Task: estimate the HSE06 hybrid DFT result for BaSCl in C2/m.
Answer: volume 31 Å³ per atom

In experiments on unstrained Ag3CuS2 (room-temperature tetragonal, I41/amd), the band gap is 1.05 eV (powder, 300 K, diffuse reflectance).
Q: What does r²SCAN+D4 give for Ag3CuS2 in I41/a (+1.6% biaxial strain in the (001) plane)?
A: The calculated smallest direct gap is 1.443 eV.

Task: estimate the r2SCAN meta-GGA result for Ba2AgAu4Sb3 in P-4m2.
Answer: calculated energy band gap 0.0 eV

Task: estimate the PET-OMat-S (machine-learned potential) result for K2CaTiSe4 in P1.
Answer: G_Hill 17.32 GPa, aggregate Young's modulus Y (VRH) 43.29 GPa, highest Γ-point phonon frequency of the simulation cell 318.9 cm^-1, total-energy difference E − E(ordered P2/m) -21.35 meV atom⁻¹, isotropic Poisson ratio (VRH) 0.250 and polycrystalline P-wave velocity 3.806 km/s